Fe<sub>3</sub>Si [#194] by r2SCAN -> density of electronic states g(E) within roughly 0.4 eV on either side of the Fermi level 0.582 states/eV per atom, spin polarization near the Fermi level -28.36 %, largest local spin magnetic moment μ<sub>spin</sub> 2.481 μB; vs measured: Fe3Si (Fm-3m): ordered moment = 2.4 μB (for Fe)
half-Heusler YbPtBi by SOGGA11 -> density of electronic states g(E) within roughly 0.4 eV on either side of the Fermi level 0.553 states/eV per atom
TaRu<sub>3</sub>B [#221], neutral interstitial ruthenium, simulation box of 40 atoms by r²SCAN+SOC -> density of electronic states g(E) within roughly 0.4 eV on either side of the Fermi level 0.383 states/eV per atom
Pt3Al [I4/mcm], Fe substituting for Al, 1 in 8 by r2SCAN -> density of electronic states g(E) within roughly 0.4 eV on either side of the Fermi level 0.513 states/eV per atom, spin polarization near the Fermi level -0.22 %, largest local spin magnetic moment μ<sub>spin</sub> 3.654 μB
rock-salt HfC [#225], substitutional palladium impurity at the hafnium site, 1/16 substitution by optB88-vdW -> density of electronic states g(E) within roughly 0.4 eV on either side of the Fermi level 0.164 states/eV per atom
Sc<sub>3</sub>NiGa<sub>3</sub>Si<sub>2</sub> [#157], neutral missing scandium atom, simulation box of 27 atoms by HSE06 -> density of electronic states g(E) within roughly 0.4 eV on either side of the Fermi level 0.306 states/eV per atom
Ca<sub>2</sub>Pt<sub>2</sub>In<sub>3</sub>Sn [#8], substitutional zinc impurity at the indium site (next to 5 Ca, 3 In, 3 Pt and 1 Sn), x_Zn = 16.7% by r2SCAN -> density of electronic states g(E) within roughly 0.4 eV on either side of the Fermi level 0.367 states/eV per atom
Al2GaPN2 [C2] by LAK -> density of electronic states g(E) within roughly 0.4 eV on either side of the Fermi level 0.100 states/eV per atom
Nb2Pd9Zn [P4/mmm], neutral Nb vacancy, 24-atom cell by r²SCAN+D3(BJ) -> density of electronic states g(E) within roughly 0.4 eV on either side of the Fermi level 0.629 states/eV per atom
Fe<sub>6</sub>In<sub>2</sub>Sn<sub>3</sub>Pb [#44] by r²SCAN+rVV10 (remark: not the ground state) -> density of electronic states g(E) within roughly 0.4 eV on either side of the Fermi level 0.516 states/eV per atom, spin polarization near the Fermi level -27.70 %, largest local spin magnetic moment μ<sub>spin</sub> 2.574 μB
BaEu<sub>2</sub>NiO<sub>5</sub> [#71], substitutional rubidium impurity at the barium site, 1/4 substitution by PBEsol -> density of electronic states g(E) within roughly 0.4 eV on either side of the Fermi level 1.551 states/eV per atom, spin polarization near the Fermi level 91.72 %, net spin magnetisation per cell 52.6 μB, largest local spin magnetic moment μ<sub>spin</sub> 6.209 μB
HfPt4Se10 [P-3m1], neutral H interstitial, 45-atom cell by r²SCAN+D3(BJ) -> density of electronic states g(E) within roughly 0.4 eV on either side of the Fermi level 0.168 states/eV per atom